Task: estimate the PBE+D3(BJ) result for edgarbaileyite (Hg6Si2O7) (+0.8% uniaxial strain parallel to [100]).
Answer: lattice parameter a 12.03 angstrom, b 7.568 angstrom, unit cell dimension c 6.139 angstrom, ρ_calc 8.799 g/cm3, mean NN distance 1.861 angstrom and minimum first-shell coordination distance d_min of Si 1.632 angstrom
Experiment gives Hg6Si2O7 (C2/m) a = 11.725, b = 7.698, c = 5.967 Å (Guinier X-ray powder diffraction, on the paper's own axes). Experiment gives unstrained Hg6Si2O7 (edgarbaileyite, C2/m) a density of 9.13 g/cm³ (X-ray density).

Task: estimate the r²SCAN result for Ti3ZrO8 (No. 3) (+0.8% uniaxial strain parallel to [001]).
Answer: lattice parameter a 4.651 angstrom, b 5.557 angstrom, unit cell dimension c 5.017 angstrom, ρ_calc 4.647 g/cm3, mean NN distance 1.893 angstrom and minimum first-shell coordination distance d_min of O 1.863 angstrom

Q: What does LDA give for SnCr3O8 (No. 12) (+2.25% equibiaxial strain in (001))?
A: The lattice parameter a is 9.010 angstrom, the b is 6.056 angstrom, the unit cell dimension c is 4.353 angstrom, the ρ_calc is 5.630 g/cm3, the mean NN distance is 1.889 angstrom and the minimum first-shell coordination distance d_min of Cr is 1.861 angstrom.

Q: What does PBE+D3(BJ) give for CdI2-type hafnium diselenide (-1.5% equibiaxial strain in (0001))?
A: The lattice parameter a is 3.660 angstrom, the unit cell dimension c is 6.100 angstrom, the ρ_calc is 7.894 g/cm3, the mean NN distance is 2.658 angstrom, the minimum first-shell coordination distance d_min of Se is 2.658 angstrom and the maximum first-shell bond length around selenium is 2.658 angstrom.
Experiment gives unstrained HfSe2 (P-3m1) a density of 7.46 g/cm³. Experiment gives unstrained HfSe2 (octahedral coordination, P-3m1) a = 3.748, c = 6.159 Å.

Q: What does LDA give for ZnCs2S2 (No. 72) (+3% equibiaxial strain in (001))?
A: The lattice parameter a is 7.203 angstrom, the b is 13.92 angstrom, the unit cell dimension c is 6.144 angstrom, the ρ_calc is 4.261 g/cm3, the mean NN distance is 2.754 angstrom and the minimum first-shell coordination distance d_min of Cs is 3.362 angstrom.

Q: What does rev-vdW-DF2 give for Ga4TeSe2S (No. 8) (-1.2% equibiaxial strain in (001))?
A: The lattice parameter a is 10.78 angstrom, the b is 6.271 angstrom, the unit cell dimension c is 7.696 angstrom, the ρ_calc is 5.210 g/cm3, the mean NN distance is 2.531 angstrom and the minimum first-shell coordination distance d_min of Se is 2.456 angstrom.

Q: What does GGA-PBE give for GeY2S4 (No. 119) (+0.75% uniaxial strain parallel to [001])?
A: The lattice parameter a is 5.497 angstrom, the unit cell dimension c is 11.08 angstrom, the ρ_calc is 3.756 g/cm3, the mean NN distance is 2.723 angstrom, the minimum first-shell coordination distance d_min of S is 2.714 angstrom and the maximum first-shell bond length around sulfur is 2.818 angstrom.

Task: estimate the GGA-PBE result for tantalum pentoxide (No. 59) (-1% equibiaxial strain in (001)).
Answer: lattice parameter a 3.831 angstrom, b 12.99 angstrom, unit cell dimension c 3.930 angstrom, ρ_calc 7.502 g/cm3, mean NN distance 1.901 angstrom and minimum first-shell coordination distance d_min of Ta 1.857 angstrom
Experimentally, unstrained Ta2O5 (phase not stated) has a density of 8.2 g/cm³ (given as specific gravity).

Task: estimate the GGA-PBEsol result for LaSb5O12 (No. 166).
Answer: lattice parameter a 7.320 angstrom, unit cell dimension c 16.50 angstrom, ρ_calc 6.115 g/cm3 and mean NN distance 2.030 angstrom
As measured, it has a = 7.271, c = 16.467 Å (293 K, diffraction).

Task: estimate the r²SCAN result for In6Au4Rb (No. 187).
Answer: lattice parameter a 8.229 angstrom, unit cell dimension c 4.437 angstrom, ρ_calc 9.969 g/cm3 and mean NN distance 2.935 angstrom
When it is measured, a = 8.079, c = 4.486 Å (293 K, X-ray diffraction).

Task: estimate the GGA-PBEsol result for Ir2Pb2O7 (Fd-3m) (+1% biaxial strain in the (111) plane).
Answer: lattice parameter a 10.31 angstrom, ρ_calc 11.03 g/cm3, mean NN distance 2.057 angstrom, minimum first-shell coordination distance d_min of Pb 2.226 angstrom, maximum first-shell bond length around lead 2.236 angstrom and (111) out-of-plane strain -0.585 %

Task: estimate the GGA-PBEsol result for parkerite-type Bi2Pd3Se2 (+1% equibiaxial strain in (010)).
Answer: lattice parameter a 11.82 angstrom, b 8.313 angstrom, unit cell dimension c 8.470 angstrom, ρ_calc 9.855 g/cm3, mean NN distance 2.563 angstrom and minimum first-shell coordination distance d_min of Bi 2.778 angstrom
Experiment gives Bi2Pd3Se2 (monoclinic parkerite-type, C2/m) a = 11.74, b = 8.434, c = 8.416 Å (single crystal, 296 K, single-crystal XRD, on the paper's own axes).